[r2SCAN] VMg2BiO6 (space group Cmcm, #63): highest mode slope = 3.7 cm-1/GPa, highest mode Gruneisen parameter = 0.32, least Gruneisen parameter of modes from 50 cm-1 = -5.2, bulk modulus = 83 GPa
[r2SCAN] rock salt MgSe: highest mode slope = 8.9 cm-1/GPa, highest mode Gruneisen parameter = 3.23, least Gruneisen parameter of modes from 50 cm-1 = 3.23, bulk modulus = 66 GPa [measured: bulk modulus 62.8 GPa (powder, energy-dispersive X-ray diffraction under pressure)]
[r2SCAN] ZnO2 (space group Pa-3, #205): highest mode slope = 3.4 cm-1/GPa, highest mode Gruneisen parameter = 0.63, least Gruneisen parameter of modes from 50 cm-1 = 0.1, bulk modulus = 164 GPa [measured: ZnO2 (Pa-3): bulk modulus 174 GPa (nanostructure, compression to 36 GPa at room temperature)]
[r2SCAN+U] aeschynite-type WCrYO6: highest mode slope = 3.5 cm-1/GPa, highest mode Gruneisen parameter = 0.72, least Gruneisen parameter of modes from 50 cm-1 = 0.01, bulk modulus = 181 GPa
[r2SCAN] ErLiGe (space group P-62m, #189): highest mode slope = 9.5 cm-1/GPa, highest mode Gruneisen parameter = 1.54, least Gruneisen parameter of modes from 50 cm-1 = 0.9, bulk modulus = 66 GPa
[r2SCAN+U] Co3YO6 (space group C2/m, #12): highest mode slope = 5.7 cm-1/GPa, highest mode Gruneisen parameter = 1.44, least Gruneisen parameter of modes from 50 cm-1 = 0.17, bulk modulus = 169 GPa
[r2SCAN] Cr2Se3 (space group P-31c, #163): highest mode slope = 4.7 cm-1/GPa, highest mode Gruneisen parameter = 1.00, least Gruneisen parameter of modes from 50 cm-1 = 0.1, bulk modulus = 61 GPa
[r2SCAN+rVV10] HfS3 (space group Cmcm): highest mode slope = -1.2 cm-1/GPa, highest mode Gruneisen parameter = -0.08, least Gruneisen parameter of modes from 50 cm-1 = -0.5, bulk modulus = 36 GPa
[r2SCAN+rVV10] Ge3TeSe2 (space group P3m1, #156): highest mode slope = 0.4 cm-1/GPa, highest mode Gruneisen parameter = 0.07, least Gruneisen parameter of modes from 50 cm-1 = -3.4, bulk modulus = 34 GPa
[r2SCAN+rVV10] BiAgCa (space group P6_3mc, #186): highest mode slope = 5.2 cm-1/GPa, highest mode Gruneisen parameter = 1.29, least Gruneisen parameter of modes from 50 cm-1 = 1.29, bulk modulus = 52 GPa
[r2SCAN] Pt8Co (space group I4/mmm, #139): highest mode slope = 1.9 cm-1/GPa, highest mode Gruneisen parameter = 2.58, least Gruneisen parameter of modes from 50 cm-1 = 2.3, bulk modulus = 259 GPa
[r2SCAN+rVV10] Cu2ZnGeTe4 (space group I-42m): highest mode slope = 5.0 cm-1/GPa, highest mode Gruneisen parameter = 1.25, least Gruneisen parameter of modes from 50 cm-1 = -1.8, bulk modulus = 57 GPa
[r2SCAN] SrZn2F6 (space group P-31m): highest mode slope = 7.4 cm-1/GPa, highest mode Gruneisen parameter = 1.21, least Gruneisen parameter of modes from 50 cm-1 = -4.5, bulk modulus = 74 GPa
[r2SCAN] Cs2LiAl3F12 (space group R-3m): highest mode slope = 7.4 cm-1/GPa, highest mode Gruneisen parameter = 0.59, least Gruneisen parameter of modes from 50 cm-1 = -0.07, bulk modulus = 56 GPa
[r2SCAN+rVV10] BeCdSn2As4 (space group I-4): highest mode slope = 14.1 cm-1/GPa, highest mode Gruneisen parameter = 1.86, least Gruneisen parameter of modes from 50 cm-1 = -1.5, bulk modulus = 64 GPa
[r2SCAN] LaSeF (space group P6_3/mmc, #194): highest mode slope = 7.2 cm-1/GPa, highest mode Gruneisen parameter = 2.00, least Gruneisen parameter of modes from 50 cm-1 = 0.23, bulk modulus = 83 GPa